LAK run on Ga3B2SbN3As3 (P31m) finished: near-Fermi-level density of states (DOS, window half-width ≈ 0.4 eV) = 0.209 states/eV per atom
OFR2 run on orthorhombic SnSi₂ (Pmna) finished: near-Fermi-level density of states (DOS, window half-width ≈ 0.4 eV) = 0.113 states/eV per atom
GGA-PBEsol run on orthorhombic Sc₃HfCo₄ (Pmmm), FM finished: near-Fermi-level density of states (DOS, window half-width ≈ 0.4 eV) = 0.579 states/eV per atom, spin polarization ratio near the Fermi energy = 15.69 %, highest spin magnetic moment among all atomic sites = 0.487 μ_B
HISS run on tetragonal Ti₄Ru₂NiAl₉ (P4mm) finished: near-Fermi-level density of states (DOS, window half-width ≈ 0.4 eV) = 0.449 states/eV per atom
TM run on tetragonal MgMnCu₂N (P4/mmm) finished: near-Fermi-level density of states (DOS, window half-width ≈ 0.4 eV) = 0.337 states/eV per atom, highest spin magnetic moment among all atomic sites = 2.609 μ_B
GGA-PBEsol run on orthorhombic NiSb₂O₆ (nickel(II) antimonate) (Cmmm) finished: near-Fermi-level density of states (DOS, window half-width ≈ 0.4 eV) = 0.207 states/eV per atom, spin polarization ratio near the Fermi energy = -38.42 %, highest spin magnetic moment among all atomic sites = 1.588 μ_B; vs expt.: NiSb2O6 (P42/mnm): ordered moment = 1.6 μB (for Ni, 1.5 K, neutron powder diffraction)
r2SCAN meta-GGA run on VRu5ZrN7 (R3m) finished: near-Fermi-level density of states (DOS, window half-width ≈ 0.4 eV) = 0.530 states/eV per atom, spin polarization ratio near the Fermi energy = 9.64 %
DFT-LDA run on Pt3TiTeSe7 (Cm) finished: near-Fermi-level density of states (DOS, window half-width ≈ 0.4 eV) = 0.272 states/eV per atom
AM05 run on ScCu2Zn (P4/mmm), P4/mmm order with 67% unlike pairs finished: near-Fermi-level density of states (DOS, window half-width ≈ 0.4 eV) = 0.690 states/eV per atom
GGA-PBEsol run on tetragonal Pt₂CoNi₉ (P4/mmm) finished: near-Fermi-level density of states (DOS, window half-width ≈ 0.4 eV) = 1.448 states/eV per atom, spin polarization ratio near the Fermi energy = -56.64 %, highest spin magnetic moment among all atomic sites = 1.791 μ_B
GGA-PBEsol run on Au2Al2GeO6 (C2/m), on the lattice of Ag2Al2GeO6 finished: near-Fermi-level density of states (DOS, window half-width ≈ 0.4 eV) = 0.177 states/eV per atom
optPBE-vdW run on MgHg2Hf3Ti3Ag3 (Cmm2), +1% uniaxial strain along [010] finished: near-Fermi-level density of states (DOS, window half-width ≈ 0.4 eV) = 0.664 states/eV per atom
HSE06 hybrid DFT run on orthorhombic Mg₃HfTi₂Ag₆ (Cmmm) finished: near-Fermi-level density of states (DOS, window half-width ≈ 0.4 eV) = 0.435 states/eV per atom, spin polarization ratio near the Fermi energy = 10.46 %, highest spin magnetic moment among all atomic sites = 1.190 μ_B
HSE06 hybrid DFT run on orthorhombic Ti₂Co₃NiAl₁₀ (Amm2), +1.6% strain applied along the [010] axis finished: near-Fermi-level density of states (DOS, window half-width ≈ 0.4 eV) = 0.294 states/eV per atom, E(ε) − E(0) = 2.864 meV per atom, σ (uniaxial, tension positive) = 4.079 GPa
SOGGA run on trigonal Ni₅AgIn₉ (P31m), +2% equibiaxial strain in (0001) finished: near-Fermi-level density of states (DOS, window half-width ≈ 0.4 eV) = 0.339 states/eV per atom
TM run on monoclinic Au₈InSn₂ (C2/m) finished: near-Fermi-level density of states (DOS, window half-width ≈ 0.4 eV) = 0.330 states/eV per atom
optB88-vdW run on trigonal Sn₅Ge₁₀Pb (P3m1), +2% biaxial strain parallel to (0001), zero out-of-plane strain finished: near-Fermi-level density of states (DOS, window half-width ≈ 0.4 eV) = 0.126 states/eV per atom
optB88-vdW run on MoPdS4 (P21/c), on the lattice of MoPdSe4 finished: near-Fermi-level density of states (DOS, window half-width ≈ 0.4 eV) = 0.628 states/eV per atom
DFT-LDA run on tetragonal Fe₉Co₂Pd (P4/mmm) finished: near-Fermi-level density of states (DOS, window half-width ≈ 0.4 eV) = 0.989 states/eV per atom, spin polarization ratio near the Fermi energy = -15.46 %, shear modulus (VRH average) = 92.84 GPa, Young's modulus (Voigt–Reuss–Hill average) = 245.1 GPa, second-order elastic constant C11 = 361.1 GPa, second-order elastic constant C12 = 108.9 GPa
rev-vdW-DF2 run on trigonal TaMo₃S₇Te (P3m1) finished: near-Fermi-level density of states (DOS, window half-width ≈ 0.4 eV) = 0.253 states/eV per atom
r2SCAN-L run on Ag3AlF8 (C222), -1% uniaxial strain along [100] finished: near-Fermi-level density of states (DOS, window half-width ≈ 0.4 eV) = 0.520 states/eV per atom
LAK run on Nb3Si5C8 (P3m1), at 8 GPa finished: near-Fermi-level density of states (DOS, window half-width ≈ 0.4 eV) = 0.311 states/eV per atom
mBEEF run on tetragonal CrPd₉Au₂ (P4/mmm) finished: near-Fermi-level density of states (DOS, window half-width ≈ 0.4 eV) = 1.143 states/eV per atom, spin polarization ratio near the Fermi energy = 16.40 %, highest spin magnetic moment among all atomic sites = 3.368 μ_B
DFT-LDA run on Pt4S5Te3 (Pm), +3% shear strain between [100] and [010] finished: near-Fermi-level density of states (DOS, window half-width ≈ 0.4 eV) = 0.296 states/eV per atom
HSE06 hybrid DFT run on SrLa3Mg4 (I4/mmm) finished: near-Fermi-level density of states (DOS, window half-width ≈ 0.4 eV) = 0.877 states/eV per atom
r2SCAN+SOC run on monoclinic Ca₂LaYIn₄Si₄ (C2/m) finished: near-Fermi-level density of states (DOS, window half-width ≈ 0.4 eV) = 0.350 states/eV per atom
SG4 run on orthorhombic Pd₂Al (Pnma) finished: near-Fermi-level density of states (DOS, window half-width ≈ 0.4 eV) = 0.375 states/eV per atom
rVV10 run on Nb2MoWS8 (Pmm2) finished: near-Fermi-level density of states (DOS, window half-width ≈ 0.4 eV) = 0.533 states/eV per atom, shear modulus (VRH average) = 29.12 GPa, Young's modulus (Voigt–Reuss–Hill average) = 74.24 GPa, VRH Poisson's ratio = 0.275
r2SCAN meta-GGA run on cubic CoPt₇ (Fm-3m), FM finished: near-Fermi-level density of states (DOS, window half-width ≈ 0.4 eV) = 0.963 states/eV per atom, spin polarization ratio near the Fermi energy = -15.15 %, highest spin magnetic moment among all atomic sites = 2.363 μ_B
r2SCAN meta-GGA run on cubic Au₂ZnIn₃ (Pn-3m) finished: near-Fermi-level density of states (DOS, window half-width ≈ 0.4 eV) = 0.331 states/eV per atom
GGA-PBEsol run on FeInO4 (P21/c), on the lattice of RuInO4 finished: near-Fermi-level density of states (DOS, window half-width ≈ 0.4 eV) = 0.319 states/eV per atom, spin polarization ratio near the Fermi energy = -23.27 %, highest spin magnetic moment among all atomic sites = 2.220 μ_B
r2SCAN meta-GGA run on Zr2Fe8SiGe3 (Amm2), spins ferromagnetic finished: near-Fermi-level density of states (DOS, window half-width ≈ 0.4 eV) = 0.653 states/eV per atom, spin polarization ratio near the Fermi energy = -28.28 %, highest spin magnetic moment among all atomic sites = 2.658 μ_B